Simulation summary

SevenNet-l3i5 (machine-learned potential) predicts that cubic Mn3Ga in Pm-3n (remark: not the ground state) has a lowest zone-centre optic mode frequency (negative when imaginary) of 105.0 1/cm. When unstrained CdF2 (Fm-3m) is measured, the refractive index is 1.5726 (at 632.8 nm). When unstrained CdF2 (fluorite, Fm-3m) is measured, the electronic permittivity is 2.4. DFT (PBE) predicts that fluorite cadmium fluoride in Fm-3m (in the unit cell of CaF2) has a lowest zone-centre optic mode frequency (negative when imaginary) of 182.8 1/cm, an ε∞ (isotropic average) of 2.864, a long-wavelength index of refraction (isotropic average) of 1.692 and a Δn (ne − no) of 0.000. PET-OMat-S (machine-learned potential) predicts that monoclinic Ru2CoPdSi8 in P2/m has a lowest zone-centre optic mode frequency (negative when imaginary) of 19.17 1/cm. MACE-MPA-0 (machine-learned potential) gives monoclinic CoPtAl5 in Cm a lowest zone-centre optic mode frequency (negative when imaginary) of 64.36 1/cm. Experiment gives CaTiO3 (Pnma) an electronic permittivity of 6 (300 K). Experiment gives CaTiO3 (perovskite, orthorhombic, Pnma) a refractive index of 2.4 (at 589 nm, mean index) and a size of the birefringence of 0.002 (single crystal, at 589 nm). DFT (PBE) gives CaTiO3 in R3m a lowest zone-centre optic mode frequency (negative when imaginary) of 38.35 1/cm, an ε∞ (isotropic average) of 5.635, a long-wavelength index of refraction (isotropic average) of 2.374 and a Δn (ne − no) of -0.100. PET-MAD-S 1.6 (machine-learned potential) gives orthorhombic Cu2InN in Cmcm a lowest zone-centre optic mode frequency (negative when imaginary) of -63.83 1/cm. vdW-DF2 predicts that GeSi3 in P-4m2 has a lowest zone-centre optic mode frequency (negative when imaginary) of 131.9 1/cm. DFT (PBEsol) predicts that orthorhombic BaPbHf2O6 in Pmm2 has a lowest zone-centre optic mode frequency (negative when imaginary) of 35.28 1/cm, an ε∞ (isotropic average) of 5.329 and a long-wavelength index of refraction (isotropic average) of 2.309. DFT (PBEsol) gives trigonal YGaN2 in P3m1 (biaxially strained by +2.4% in the (0001) plane, cell otherwise fixed) a lowest zone-centre optic mode frequency (negative when imaginary) of 123.2 1/cm. r2SCAN meta-GGA gives tetragonal ScAu2 in I4/mmm a lowest zone-centre optic mode frequency (negative when imaginary) of 91.85 1/cm. PET-OMAD-S (machine-learned potential) gives rhombohedral BaAl2ZrO6 in R32 a lowest zone-centre optic mode frequency (negative when imaginary) of -249.0 1/cm. MACE-MPA-0 (machine-learned potential) gives a 2D form of WSSe (+1.5% in-plane biaxial strain) a lowest zone-centre optic mode frequency (negative when imaginary) of 173.5 1/cm. PBE+D3(BJ) predicts that rhombohedral W4SeS7 in R3m has a lowest zone-centre optic mode frequency (negative when imaginary) of 126.0 1/cm and an ε∞ (isotropic average) of 11.98. DFT (PBE) predicts that wurtzite InAs in P63mc has a lowest zone-centre optic mode frequency (negative when imaginary) of 38.64 1/cm. DFT-LDA gives antiperovskite Li3OF a lowest zone-centre optic mode frequency (negative when imaginary) of -192.7 1/cm. PET-OMat-S (machine-learned potential) predicts that GeSi11 in R3 has a lowest zone-centre optic mode frequency (negative when imaginary) of 105.2 1/cm. PET-OMat-S (machine-learned potential) gives trigonal Pb2SiGe3 in P3m1 a lowest zone-centre optic mode frequency (negative when imaginary) of 33.43 1/cm. DFT (PBEsol) gives hexagonal Na3Sb in P63/mmc (on the lattice of Na3Bi) a lowest zone-centre optic mode frequency (negative when imaginary) of 43.82 1/cm. MACE-MPA-0 (machine-learned potential) gives trigonal In2PSb in P3m1 (in the unit cell of In2PAs) a lowest zone-centre optic mode frequency (negative when imaginary) of 36.13 1/cm. optB88-vdW gives perovskite-type RbNbO3 in Amm2 a lowest zone-centre optic mode frequency (negative when imaginary) of 37.37 1/cm. DFT (PBEsol) gives Na2LiScF6 in Fm-3m a lowest zone-centre optic mode frequency (negative when imaginary) of -124.2 1/cm. DFT (PBE) predicts that ZnAl2Se4 in I-4 (-2% uniaxial strain along [001]) has a lowest zone-centre optic mode frequency (negative when imaginary) of 80.54 1/cm. DFT (PBEsol) gives In3PAs2 in Pmm2 a lowest zone-centre optic mode frequency (negative when imaginary) of 40.06 1/cm. DFT-LDA predicts that monoclinic GeSiS2Se2 in C2 (+1% [001] uniaxial strain) has a lowest zone-centre optic mode frequency (negative when imaginary) of 58.44 1/cm, an ε∞ (isotropic average) of 7.101 and a long-wavelength index of refraction (isotropic average) of 2.665. PET-MAD-S 1.6 (machine-learned potential) predicts that ZrV3Si4 in Pm has a lowest zone-centre optic mode frequency (negative when imaginary) of 168.5 1/cm. In the lab, unstrained ZnF2 (rutile, P42/mnm) shows a refractive index of 1.497 (single crystal). DFT (PBE) predicts that rutile zinc fluoride (+1.5% [001] uniaxial strain) has a lowest zone-centre optic mode frequency (negative when imaginary) of 70.15 1/cm, an ε∞ (isotropic average) of 2.547, a long-wavelength index of refraction (isotropic average) of 1.596 and a Δn (ne − no) of 0.038. PET-OMAD-S (machine-learned potential) predicts that trigonal TaTiN in P31m has a lowest zone-centre optic mode frequency (negative when imaginary) of 129.8 1/cm. PET-MAD-S 1.6+D3(BJ) (machine-learned potential) gives cubic perovskite cesium cadmium fluoride (+2% [110] uniaxial strain) a lowest zone-centre optic mode frequency (negative when imaginary) of 78.04 1/cm. MACE-MPA-0 (machine-learned potential) predicts that KAlHf2O6 in Amm2 has a lowest zone-centre optic mode frequency (negative when imaginary) of 63.77 1/cm. optB86b-vdW predicts that hexagonal InC in P63/mmc has a lowest zone-centre optic mode frequency (negative when imaginary) of 63.31 1/cm. PET-OMat-S+D3(BJ) (machine-learned potential) predicts that hexagonal InB5N6 in P-62m has a lowest zone-centre optic mode frequency (negative when imaginary) of -183.1 1/cm. MACE-MPA-0 (machine-learned potential) predicts that Cu2O in Pn-3m (-1.2% biaxial strain in the (110) plane) has a lowest zone-centre optic mode frequency (negative when imaginary) of 52.80 1/cm.